First-principles data

| Formula | Space group | System | Functional | Remark | V/N [A^3/atom] | experiment |
|---|---|---|---|---|---|---|
| intermetallic Ta3Li2 | I4/mmm | - | BEEF-vdW | - | 17.5 | - |
| BaFNiP | P4/nmm | +1.6% biaxial strain parallel to (001) | PET-MAD-S 1.6 (machine-learned potential) | - | 19.1 | - |
| intermetallic Y2PdAg | P4/mmm | -2% biaxial strain parallel to (110) | LDA | - | 20.7 | - |
| Ba3AlO5 | I4/mcm | - | MACE-MPA-0 (machine-learned potential) | - | 17.7 | - |
| vanadium nickel silicide (V2NiSi2) | Immm | - | r²SCAN+rVV10 | - | 12.4 | - |
| intermetallic CaZrIr2 | P4/mmm | -4.5% biaxial strain parallel to (001) | PBEsol | - | 17.5 | - |
| intermetallic CuAl | Pm-3m | +0.8% biaxial strain parallel to (001) | PBEsol | doubtful: the k-mesh, or the interpolation on it, may be too coarse | 12.9 | unstrained CuAl (C2/m): volume 14.03 Å³/atom (diffraction) |
| ordered YP0.5Sb0.5 | P4/mmm | - | MACE-MPA-0 (machine-learned potential) | - | 26.6 | - |
| Mo2Se2Te4W | P3m1 | +2% biaxial strain parallel to (0001) | r²SCAN+rVV10+SOC | - | 25.4 | - |
| O8SiSn6 | F-43m | - | LDA | - | 17.6 | O8SiSn6 (P63mc): volume 18.77 Å³/atom (diffraction) |
| BiInS3 | R-3 | - | PBEsol | - | 24.5 | - |
| radium aluminum indium telluride (RaAlInTe4) | I222 | uniaxial [100] strain of -2.4% | PET-MAD-S 1.6 (machine-learned potential) | - | 38.8 | - |